ordered Zr₀.₅Ti₀.₅N (P4/mmm), superlattice with a 1 + 1 repeat / PBEsol / volume: 10.7 Å³/atom
Ti (Fm-3m) / r2SCAN / volume: 17.3 Å³/atom [experimental value: Ti (P63/mmc): volume 17.66 Å³/atom (diffraction)]
gamma-AlTi, at p = 8 GPa / PET-OMAD-S (machine-learned potential) / volume: 14.8 Å³/atom
MgAgAs-type AuPbY / PBEsol / volume: 25.5 Å³/atom [experimental value: volume 25.39 Å³/atom (diffraction)]
AlAuGa (F-43m) / PET-OMAD-S (machine-learned potential) / volume: 18.3 Å³/atom
CaMg₂N₂ (P-3m1) / PBE / volume: 13.4 Å³/atom
Al₂GaNP₂ (Cm) / PET-OMat-S (machine-learned potential) / volume: 16.9 Å³/atom
N₂ScTi (P4/mmm) / PBE / volume: 10.4 Å³/atom
graphite (C) (P63/mmc), +1% biaxial strain in the (0001) plane / rev-vdW-DF2 / volume: 8.9 Å³/atom [experimental value: unstrained C (P63/mmc): volume 8.82 Å³/atom (diffraction)]
InTe (Fm-3m) / PET-OMat-S (machine-learned potential) / volume: 31.1 Å³/atom [experimental value: volume 29.22 Å³/atom (diffraction)]
Al₂As₃B (Imm2) / PBEsol / volume: 19.5 Å³/atom
ordered Cd₀.₅Hg₀.₅Se (R3m) / Stillinger-Weber (force field) / volume: 27.9 Å³/atom
AlGa₂NP₂ (Imm2) / r2SCAN / volume: 16.9 Å³/atom
dhcp Au / PET-OMAD-S (machine-learned potential) / volume: 16.9 Å³/atom [experimental value: Au (Fm-3m): volume 16.88 Å³/atom (293 K, diffraction)]
anatase O₂Ti (I4₁/amd) / r2SCAN / volume: 11.5 Å³/atom [experimental value: volume 11.36 Å³/atom (diffraction)]
fluorite-type Ga₂Pt (Fm-3m) / MACE-MPA-0 (machine-learned potential) / volume: 18.1 Å³/atom [experimental value: volume 17.21 Å³/atom (diffraction)]